DFT results

Calculations on AlLaSe3 (#167) with DD-PBE0 yield a calculated bandgap of 1.11 eV.

With PBEsol, we obtain for EuPt4Ag (F-43m) (remark: not the ground state) a spin polarisation in the vicinity of the Fermi level of 64.73 %, a shear modulus (VRH average) of 77.29 GPa, a Hill-averaged Young's modulus of 202.3 GPa, a stiffness matrix element C11 of 256.0 GPa, a stiffness matrix element C12 of 136.2 GPa and a stiffness matrix element C44 of 91.68 GPa.

Calculations on a sheet of CrAsS4 with LDA yield a net spin moment of 0.32 μB per atom.

With PET-OMat-S (machine-learned potential), we obtain for ErNiSb (F-43m) (on the lattice of ErNiBi) a shear modulus (VRH average) of 52.09 GPa, a Hill-averaged Young's modulus of 125.3 GPa, a stiffness matrix element C11 of 153.4 GPa, a stiffness matrix element C12 of 28.65 GPa, a stiffness matrix element C44 of 46.16 GPa and a Voigt-Reuss-Hill Poisson ratio ν_VRH of 0.203.

With MACE-MPA-0 (machine-learned potential), we obtain for MnAg3 (I4/mmm) (remark: not the ground state) a bulk modulus of 88 GPa.

With rVV10, we obtain for silicon(II) sulfide (#12) a cell volume per atom of 23.8 Å³ per atom.

Calculations on AlCCoFe2 (#123) (at 6 GPa) with r2SCAN (remark: doubtful) yield a cell volume per atom of 10.5 Å³ per atom.

With HSE06, we obtain for Sn2ZrS3Te3 (P3m1) (+1.6% uniaxial strain along [11-20]) an average DOS within approximately ±0.2 eV of the Fermi level of 0.133 states/eV per atom.

With AM05, we obtain for rocksalt cadmium(II) selenide (-1.5% uniaxial strain along [001]) a calculated bandgap of 0.00 eV. Experiment gives unstrained CdSe (hexagonal) a band gap of 1.75 eV (A valence band).

With LDA, we obtain for CoNiCl6 (P-31m) (remark: doubtful: the average over energy may be far from the value at the Fermi level itself, and can even change the other way) an average DOS within approximately ±0.2 eV of the Fermi level of 0.510 states/eV per atom.

With PBEsol+SOC, we obtain for MnPd6Ti (#123) (at 10 GPa) an average DOS within approximately ±0.2 eV of the Fermi level of 0.704 states/eV per atom, a max. atomic spin moment ms of 3.759 Bohr magnetons and a largest single-atom μ_orb (magnitude) of 0.012 Bohr magnetons.

Calculations on C10H6N2O4 (#2) (at 4.5 GPa) with PET-OMat-S+D3(BJ) (machine-learned potential) yield a cell volume per atom of 8.2 Å³ per atom. When C10H6N2O4 (P-1) at ambient pressure is measured, the volume is 10.78 Å³/atom (diffraction).

With r2SCAN, we obtain for CrF2O (#123) (remark: not the ground state; doubtful: two programs disagree under PBEsol) a stiffness matrix element C33 of 505.9 GPa.

Calculations on Ag4Au3In3Zn2 (#156) with r2SCAN yield a formation energy per atom of 0.01 eV per atom.

With r2SCAN+D3(BJ), we obtain for C8H5BrN4 (#2) (at 3 GPa) a lattice parameter a of 3.515 Å, a b lattice parameter of 9.393 Å, a c lattice constant of 11.14 Å, a D_calc of 2.259 g/cm³, an average nearest-neighbour interatomic distance of 1.224 Å and a mean first-shell distance ⟨R⟩ for the Br site of 1.882 Å.

With r2SCAN+D3(BJ), we obtain for A7 elemental phosphorus (#166) (+1% uniaxial strain along [1-100]) an average lateral strain of -0.288 %.

With EAM (force field), we obtain for Cu2FeNi (#119) a stiffness matrix element C44 of 91.00 GPa, a Voigt-Reuss-Hill Poisson ratio ν_VRH of 0.328, a longitudinal wave velocity of the polycrystalline aggregate of 4.837 km s⁻¹, a speed of sound (shear waves, polycrystal) of 2.449 km s⁻¹ and a Debye temperature from elastic wave velocities of 360.4 K.

Calculations on Ba2SrIrSe6 (Fm-3m) with LAK (remark: doubtful: it includes the strain energy of another functional's geometry) yield a formation energy per atom of -1.11 eV per atom.

Calculations on MnAl (P4/mmm) (spins parallel) with PBEsol yield a cell volume per atom of 12.7 Å³ per atom.

Calculations on Mo2Se4TaTe2 (#156) with r2SCAN+rVV10 yield an average DOS within approximately ±0.2 eV of the Fermi level of 0.522 states/eV per atom.

Calculations on LaYMgAl (P4mm) with r2SCAN yield a cell volume per atom of 27.5 Å³ per atom.

Calculations on HfTiTa2Si8 (P2) with r2SCAN yield a cell volume per atom of 14.7 Å³ per atom.

Calculations on Li2O2Sr (#164) with WC yield a calculated bandgap of 4.20 eV.

With WC, we obtain for AlCu4 (#166) (+3.6% shear strain between [0001] and [11-20]) an average DOS within approximately ±0.2 eV of the Fermi level of 0.316 states/eV per atom, an energy relative to the unstrained structure of 2.551 meV/atom and a shear stress σs of 1.956 GPa.

Calculations on tin(IV) selenide (#166) with vdW-DF3-opt2 yield an average DOS within approximately ±0.2 eV of the Fermi level of 0.215 states/eV per atom and a Fermi velocity averaged over the Fermi surface of 2.444 10⁵ m/s.

With GLLB-SC, we obtain for bismuth(III) telluride (#164) (+1% biaxial strain in the (0001) plane) a me* of 0.14 m₀. As measured, unstrained Bi2Te3 (tetradymite, R-3m) has an electron mass of 0.58 m_e (density-of-states).

Calculations on Al3Y2 (#63) (on the lattice of Y2Ga3) with PET-OMat-S (machine-learned potential) yield a bulk modulus of 73 GPa.

Calculations on tetragonal yttrium orthoniobate (at 3 GPa) with PBEsol yield a cell volume per atom of 11.9 Å³ per atom. In experiments on YNbO4 (C2/c) at ambient pressure, the volume is 12.22 Å³/atom (diffraction).

With vdW-DF2, we obtain for ordered CrTa0.5Nb0.5C2 (#10) a net spin moment of 0.45 μB per atom.

With optB88-vdW, we obtain for Al6IrNiPt2 (#156) an average DOS within approximately ±0.2 eV of the Fermi level of 0.286 states/eV per atom.

With r2SCAN, we obtain for Co6Ge6Hf (#191) a lattice parameter a of 5.008 Å, a c lattice constant of 7.680 Å, a D_calc of 9.636 g/cm³, an average nearest-neighbour interatomic distance of 2.427 Å, a smallest first-neighbour distance of cobalt of 2.402 Å and a distance from Co to its farthest first-shell neighbor of 2.598 Å.

With r2SCAN, we obtain for Cs4O4Pt (#12) (+3% biaxial strain in the (001) plane, other dimensions held) a calculated bandgap of 0.00 eV.